With r2SCAN meta-GGA, we obtain for MnMo3(211) [Fm-3m] a work function Φ of 4.08 eV.
With r2SCAN meta-GGA, we obtain for VMgSiO4(110) [P4_122] an ionisation energy of 3.99 eV.
With HSE06 hybrid DFT, we obtain for Ga5Al3As8 [P-4] a calculated direct band gap of 1.87 eV.
Calculations on FeCoZnCuS4 [P2_1] with r2SCAN+rVV10 yield a largest atomic magnetic moment of 3.10 μ_B, a saturation magnetisation μ_0M_s of 0.00 T and an absolute value of the spin polarization at EF of 0.00 %.
Calculations on triclinic WO3 [P-1] with GW (G₀W₀@HSE06) yield a calculated band-gap energy of 3.50 eV. When WO3 (P-1) is measured, the band gap is 2.6 eV (δ (triclinic), before transition to ε phase near -40 C).
Calculations on Cs8CrO5N9F(01-1) [P1] (spin polarization neglected) with r2SCAN+rVV10 (remark: perhaps lowered by a distortion) yield a γ_surf of 0.28 J m⁻².
With HSE06 hybrid DFT, we obtain for Li2SiO3 [Cmc2_1] a calculated band-gap energy of 7.18 eV.
With r2SCAN meta-GGA, we obtain for Al3MnGe [R-3m] a V/N of 17.7 Å³/atom.
With r2SCAN+rVV10, we obtain for NiZnY2Se5 [P-4m2] a V/N of 23.1 Å³/atom.
Calculations on Ba2OsC2 [Immm] with r2SCAN meta-GGA yield an E_f of 0.17 eV/atom.
Calculations on CoAlB [C2/m] with r2SCAN meta-GGA yield a magnetization M of 0.05 μ_B/atom.
Calculations on GaBiO3 [Pcca] with DD-r2SCANH with spin-orbit coupling yield a bandgap difference (lowest direct − fundamental, DD-r2SCANH) of 0.05 eV.
Calculations on CoZnCa3O6 [R-3c] with r2SCANh yield an electronic band gap (r2SCANh hybrid meta-GGA) of 2.14 eV and a minimum direct gap minus fundamental gap from r2SCANh of 0.08 eV.
Calculations on Au2Si3Bi [P1] with r2SCAN meta-GGA yield an E_f of 0.04 eV/atom.
Calculations on MnGa3O6 [P-1] with r2SCAN+U yield a calculated direct band gap of 1.84 eV.
With r2SCAN+U+rVV10, we obtain for SnO2 [P-31m] a calculated band-gap energy of 1.56 eV. As measured, SnO2 (rutile, P42/mnm) has a band gap of 3.8 eV (powder, UV-vis-NIR diffuse reflectance).
Calculations on GaMg3N3 [C2/m] with r2SCAN meta-GGA yield a crystal density of 3.61 g/cc, an energy relative to competing phases of 13 meV/atom and a cohesion energy of 4.02 eV/atom.
With r2SCAN+rVV10, we obtain for YCrNbO7 [R3m] an E_f of -2.60 eV/atom.
With r2SCAN meta-GGA, we obtain for MnN [Fm-3m] (spin polarization neglected) a V/N of 7.9 Å³/atom.
With r2SCAN meta-GGA, we obtain for Co2MnW [Cmcm] an E_f of -0.04 eV/atom.
Calculations on MoSbO4 [P-42_1m] with HSE06 hybrid DFT yield a largest atomic magnetic moment of 0.44 μ_B, a saturation magnetisation μ_0M_s of 0.00 T and an E(lowest non-FM order) − E(FM) of -20 meV per magnetic atom.
With r2SCAN meta-GGA, we obtain for HgAu2Cs2(114) [I4/mmm] (remark: perhaps lowered by a distortion) a γ_surf of 0.09 J m⁻².
With r2SCAN meta-GGA, we obtain for GeSi2O2 [P222_1] an E_f of -1.75 eV/atom.
With r2SCAN+rVV10, we obtain for WHgI6 [P-1] (spin polarization neglected) a calculated band-gap energy of 1.08 eV.